- orthorhombic Mg2Pb4S5Se (Pmm2): HSE06 computed VBM–CBM gap 1.1 eV
- trigonal Ta2Nb3TiC6 (P3m1): HSEsol electronic DOS in a window of about ±0.4 eV centered on the Fermi energy 0.275 states/eV per atom
- rhombohedral ScInS2 (R-3m): TASK (remark: doubtful) CBM effective mass 0.59 m₀
- zincblende beryllium oxide: LDA computed VBM–CBM gap 7.5 eV [measured: BeO (wurtzite, P63mc): band gap = 10.6 eV]
- β-NaS (P63/mmc): SOGGA11-X computed VBM–CBM gap 4.3 eV
- Mg2Sc2MoWO8 (C2/m): LC-ωPBE (remark: not the ground state) lowest zone-center optical phonon frequency (negative if imaginary) -130.5 cm^-1
- cubic ZrRuRhGa (F-43m): r2SCAN volume 15 Å³/atom
- HfSeH2 (R3m): PET-OMAD-S (machine-learned potential) bulk modulus 124 GPa
- rhombohedral In3Ga2As2Sb3 (R3m): PET-MAD-S 1.6+D3(BJ) (machine-learned potential) bulk modulus 51 GPa
- tetragonal Ru2GaP (P4/mmm), on the lattice of Ru2AlP: r2SCAN electronic DOS in a window of about ±0.2 eV centered on the Fermi energy 0.183 states/eV per atom, average Fermi velocity 8.312 10⁵ m/s, isotropically averaged Drude plasma energy 6.357 eV, ab-plane unscreened plasma frequency 6.820 eV, Drude ħω_p (c-axis component) 5.311 eV, direction-averaged resistivity scaling figure of merit (ρ_0λ) 12.54 10⁻¹⁶ Ω m²
- orthorhombic TiNb2Al9 (Fmmm): PET-OMat-S (machine-learned potential) lowest zone-center optical phonon frequency (negative if imaginary) 117.2 cm^-1
- tetragonal Mn4Al3GaGe4 (I4mm): LAK magnetic moment per atom 0.9 μB per atom
- monoclinic Lu4PAsBi2 (P2/m): r2SCAN formation energy from the elements -1.3 eV atom⁻¹
- CrB-type YGe, +1.6% biaxial strain in the (001) plane, other dimensions held: HSE06 electronic DOS in a window of about ±0.2 eV centered on the Fermi energy 0.392 states/eV per atom, average Fermi velocity 5.726 10⁵ m/s, energy difference ΔE with respect to the unstrained lattice 7.535 meV per atom, avg. in-plane stress (+ = tension) 3.155 GPa
- rhombohedral ZnSnS3 (R-3): r2SCAN+D3(BJ) volume 21 Å³/atom
- monoclinic TiB3N4 (Pm): LDA volume 8 Å³/atom
- cubic TiCu2Al (F-43m), on the lattice of TiCu2Ga: LDA electronic DOS in a window of about ±0.2 eV centered on the Fermi energy 0.584 states/eV per atom, average Fermi velocity 3.283 10⁵ m/s
- In2Ga2Al2Sb5As (P1): HSE06 average nearest-neighbor distance around Sb (CN = 4) 2.717 Å
- InNiF6 (R-3): PBEsol (remark: doubtful) formation energy from the elements -2.0 eV atom⁻¹
- orthorhombic Ca6Ni2PdIn3 (Cmmm): PET-OMat-S (machine-learned potential) (remark: doubtful: it relaxed to a cell whose proportions differ from the given one's by over 8%) formation energy from the elements -0.3 eV atom⁻¹
- tetragonal ScZrRuCu (P4mm): RPA@r2SCAN formation energy from the elements -0.4 eV atom⁻¹
- Cd2ZnSe3 (P3m1): Stillinger-Weber (force field) volume 26 Å³/atom
- rhombohedral Sc2In2YN5 (R-3m): PBEsol lowest zone-center optical phonon frequency (negative if imaginary) 80.76 cm^-1
- cubic ZrCu2Sn (Fm-3m): vdW-DF-C09 (remark: without LO-TO splitting) top zone-centre optical mode 186 cm^-1